According to r2SCAN, ScHf$_{2}$ZrC$_{4}$ in R-3m has a calculated band gap E$_{g}$ of 0.00 eV.
According to G0W0 with spin-orbit coupling, ZnBeTe2 in I-42d has a calculated band gap E$_{g}$ of 2.91 eV.
At the HSE06 level, SrLaZrTaO4N2 in Pc shows a calculated band gap E$_{g}$ of 2.35 eV.
At the HSE06 level, Ti2FeNiAs2 in I-42d shows a calculated band gap E$_{g}$ of 1.28 eV.
At the r2SCAN level, BeGaNS in R3m shows a calculated band gap E$_{g}$ of 0.38 eV.
At the DD-RSH-CAM with spin-orbit coupling level, InGeSiP in Pmn2$_{1}$ shows a calculated band gap E$_{g}$ of 1.14 eV.
According to HSE06, KGa$_{5}$SnP$_{6}$ in P3m1 has a calculated band gap E$_{g}$ of 0.92 eV.
According to HSE06, Na$_{2}$MgSnS$_{4}$ in P2/m has a calculated band gap E$_{g}$ of 1.63 eV.
According to HSE06, Ta$_{2}$O$_{3}$Br$_{3}$ in P4/mmm has a calculated band gap E$_{g}$ of 1.69 eV.
According to r2SCAN, ilmenite AgSbO3 in R-3 has a calculated band gap E$_{g}$ of 0.65 eV. Experimentally, it has a band gap of 2.5 eV (ilmenite, ceramic, 300 K, spectroscopic ellipsometry).
According to r2SCAN, Li$_{2}$SiAs$_{2}$ in Fdd2 has a calculated band gap E$_{g}$ of 1.88 eV.
At the r2SCAN level, InNbO$_{3}$ in Fd-3m shows a calculated band gap E$_{g}$ of 0.00 eV.
According to HSE06, RbNa$_{2}$Sc(PO$_{4}$)$_{2}$ in P-3m1 has a calculated band gap E$_{g}$ of 6.15 eV.
At the r2SCAN level, TiVTc2 in P4/mmm shows a calculated band gap E$_{g}$ of 0.00 eV.
At the HSE06 level, La2YTa3O12 in C2/c shows a calculated band gap E$_{g}$ of 5.70 eV.
According to r2SCAN, Co$_{2}$Pt$_{3}$O$_{8}$ in P4$_{3}$32 has a calculated band gap E$_{g}$ of 1.11 eV.
According to HSE06, iron diantimonide (FeSb$_{2}$) in Pnnm has a calculated band gap E$_{g}$ of 0.00 eV. Experiment gives it a band gap of 0.03 eV (marcasite, electrical transport).
At the r2SCAN level, Zr$_{3}$TiN$_{4}$ in C2/m shows a calculated band gap E$_{g}$ of 0.00 eV.
At the r²SCAN+D4 level, Bi$_{2}$Sb$_{2}$Te$_{3}$ in R-3m shows a calculated band gap E$_{g}$ of 0.00 eV.
At the HSE06 level, MgAlSbTe in Pmn2$_{1}$ shows a calculated band gap E$_{g}$ of 2.33 eV.
At the r2SCAN level, Zn3Be11S13 in P1 shows a calculated band gap E$_{g}$ of 2.24 eV.
At the HSE06 level, Sr3(BO3)P in P63/mmc shows a calculated band gap E$_{g}$ of 2.91 eV.
According to HSE06, bismuth zinc titanate (Bi$_{2}$ZnTiO$_{6}$) in R3 has a calculated band gap E$_{g}$ of 4.19 eV.
According to r2SCAN, Sc$_{4}$CO$_{3}$ in Pm-3m has a calculated band gap E$_{g}$ of 0.00 eV.